{"compound": "Y4SnGeSe2", "space_group": "P2/m, monoclinic", "method": "r²SCAN", "volume [Å³ per atom]": 26.2}
{"compound": "yttrium rhenium platinum silicide (Y2RePt3Si4)", "space_group": "P-4m2, tetragonal", "system": "(001) plane strained biaxially by +3%", "method": "r²SCAN+SOC", "density of states within about 0.2 eV of the Fermi level [states/eV per atom]": 0.358, "energy relative to the unstrained cell [meV/atom]": 23.86, "mean in-plane stress, positive in tension [GPa]": 7.346}
{"compound": "V4W", "space_group": "R-3m", "system": "at 3 GPa", "method": "GGA-PBEsol", "density of states within about 0.2 eV of the Fermi level [states/eV per atom]": 1.369}
{"compound": "Rb2TlPO4", "space_group": "Imm2, orthorhombic", "method": "RS-DDH", "computed band gap [eV]": 6.27}
{"compound": "MgZnPbCrO6", "space_group": "R3, rhombohedral", "method": "r²SCAN", "density [g/cm³]": 6.181, "mean distance to the nearest neighbour [Å]": 1.878, "lattice constant a [Å]": 5.425, "lattice constant c [Å]": 14.07, "mean distance from the Cr site to its 6 nearest neighbours [Å]": 1.888}
{"compound": "L10 NiPt", "space_group": "P4/mmm, tetragonal", "system": "(100) plane strained biaxially by -1.2%", "experiment": "unstrained Ni0.5Pt0.5 (alloy, Fm-3m): saturation moment per atom = 0.22 μB (average moment per atom)", "method": "r²SCAN-L", "net magnetic moment [μB per atom]": 0.54}
{"compound": "strontium silver oxide (SrAgO2)", "space_group": "P4/mmm, tetragonal", "method": "LDA", "density of states within about 0.2 eV of the Fermi level [states/eV per atom]": 0.160, "mean Fermi velocity [10⁵ m/s]": 8.062}
{"compound": "ordered Mg0.25Zn0.75S", "space_group": "P-43m, cubic", "method": "PET-MAD-S 1.6+D3(BJ) (machine-learned potential)", "bulk modulus [GPa]": 73}
{"compound": "Mg2Ge2P3As", "space_group": "Pm, monoclinic", "method": "WC", "remark": "doubtful: it includes the strain energy of another functional's geometry", "formation energy [eV per atom]": -0.19}
{"compound": "Al-Ti-Mo compound AlTi4Mo5", "space_group": "P4/mmm, tetragonal", "method": "GGA-PBEsol", "volume [Å³ per atom]": 15.3}
{"compound": "copper gallium aluminum selenide (Cu2GaAlSe4)", "space_group": "Aem2, orthorhombic", "system": "(001) plane strained biaxially by +3.6%", "method": "PET-OMat-S (machine-learned potential)", "energy relative to the unstrained cell [meV/atom]": 11.03, "mean in-plane stress, positive in tension [GPa]": 2.134}
{"compound": "Ti-Ni-Al compound Ti6NiAl", "space_group": "Pm-3, cubic", "system": "(001) plane strained biaxially by +1%", "method": "PET-OMAD-S (machine-learned potential)", "energy relative to the unstrained cell [meV/atom]": 2.055, "mean in-plane stress, positive in tension [GPa]": 2.137}
{"compound": "Ta-Ru-Pt compound TaRuPt4", "space_group": "F-43m, cubic", "method": "HSE06", "volume [Å³ per atom]": 16.0}
{"compound": "MoSi3C4", "space_group": "Pmm2", "system": "Pm order", "method": "GGA-PBEsol", "computed band gap [eV]": 0.00}
{"compound": "NaCu2InTiSe4", "space_group": "P-42m, tetragonal", "method": "HSE06", "computed smallest direct gap [eV]": 2.127}
{"compound": "cesium copper gold carbide (Cs2CuAuC4)", "space_group": "P4/mmm, tetragonal", "method": "PBEsol+D3(BJ)+SOC", "computed smallest direct gap [eV]": 1.574}